MVS gives inverse Heusler Mn2CoAl (space group F-43m) a net magnetization of 2.00 μB per atom. As measured, Mn2CoAl (F-43m) has a saturation moment per atom of 0.4875 μB (polycrystal, 5 K, SQUID). DFT-HSE06 predicts that Na₂NiCl₅ (space group I4mm) (remark: doubtful: it relaxed to a cell whose proportions differ from the given one's by over 8%) has a net magnetization of 0.12 μB per atom. SCAN predicts that FeNiHf₂O₆ (space group R3) has a net magnetization of 0.60 μB per atom. GAM predicts that Ti₆IrCo (space group I4/mmm) (+6.75% shear strain between [110] and [001]) has a net magnetization of 0.09 μB per atom. DFT-HSE06 predicts that Ag₃Mn₃VS₈ (space group R-3m) has a net magnetization of 0.87 μB per atom. r2SCAN-L gives ZrMn₂Cd₃ (space group P4/mmm) a net magnetization of 0.00 μB per atom. MS0 predicts that B2 PuSe has a net magnetization of 3.00 μB per atom. TASK gives Pt₃AgNi₄ (space group P2/m) a net magnetization of 0.49 μB per atom. WC gives NiPd₂Fe (space group P4/mmm) a net magnetization of 1.13 μB per atom. optB88-vdW gives orthorhombic MnCoSi (+2% biaxial strain in the (001) plane) a net magnetization of 1.10 μB per atom. DFT-r2SCAN predicts that Mn₂NiPd (space group P4/nmm) (remark: not the ground state; doubtful: it relaxed to a cell whose proportions differ from the given one's by over 8%) has a net magnetization of 2.27 μB per atom. DFT-PBEsol predicts that Fe₇Ni (space group Cmmm) has a net magnetization of 1.99 μB per atom. DFT-PBEsol predicts that MoMnFeZn (space group F-43m) (-1.5% biaxial strain in the (001) plane) has a net magnetization of 0.22 μB per atom. DFT-HSE06 gives LaMnP₂ (space group R-3m) a net magnetization of 0.94 μB per atom. HSEsol predicts that Ti₂MnPt₂CuIn₂ (space group P-4m2) (remark: doubtful: the cell isn't fully relaxed) has a net magnetization of 0.56 μB per atom. BEEF-vdW gives Nd₂AlNO₃ (space group I4mm) a net magnetization of 0.86 μB per atom. DFT-r2SCAN predicts that V3CoN2 (space group P63/mmc) (remark: doubtful) has a net magnetization of 0.36 μB per atom. DFT-r2SCAN predicts that ZrMnIr (space group Imma) (+0.75% biaxial strain in the (001) plane) has a net magnetization of 0.00 μB per atom. PBEsol+SOC gives Fe₂MnPd (space group Fm-3m) a net magnetization of 2.03 μB per atom. DFT-PBEsol gives Co₃Pt₂ (space group P-3m1) (on the lattice of Co3Ni2) a net magnetization of 0.95 μB per atom. DFT-PBEsol gives Hf₂TiVO₈ (space group Pmm2) (at 4.5 GPa) a net magnetization of 0.07 μB per atom. optB86b-vdW predicts that HfVCr₂N₂ (space group Amm2) (on the lattice of HfVMo2N2) has a net magnetization of 0.46 μB per atom. vdW-DF-C09 gives VSeS (space group Pm) (spins ferromagnetic) a net magnetization of 0.16 μB per atom. DFT-PBEsol predicts that Heusler-type Mn₃Si (+0.5% uniaxial strain along [111]) (remark: doubtful) has a net magnetization of 0.27 μB per atom. DFT-r2SCAN predicts that Fe₂Co₇Pt₃ (space group Cm) (-1% biaxial strain in the (001) plane) has a net magnetization of 1.63 μB per atom. DFT-PBEsol predicts that Na₂ScTiO₄ (space group P2/m) has a net magnetization of 0.12 μB per atom. M06-SX gives VTe₅ (space group Cmcm) (remark: doubtful: the k-mesh, or the interpolation on it, may be too coarse) a net magnetization of 0.13 μB per atom. rVV10 predicts that Fe₂Ga₂Te₅ (space group P-3m1) (remark: not the ground state) has a net magnetization of 0.60 μB per atom. LDA (VWN) gives FeRhAu (space group P4/nmm) a net magnetization of 0.93 μB per atom. DFT-r2SCAN predicts that Fe3PtPdNi7 (space group Pmmm) (+5.4% shear strain between [010] and [001]) has a net magnetization of 1.28 μB per atom. LAK predicts that MnPt₁₅ (space group Pm-3m) has a net magnetization of 0.20 μB per atom. DFT-HSE06 gives NaBaVF₆ (space group P312) (+1% biaxial strain in the (0001) plane, other dimensions held) a net magnetization of 0.22 μB per atom.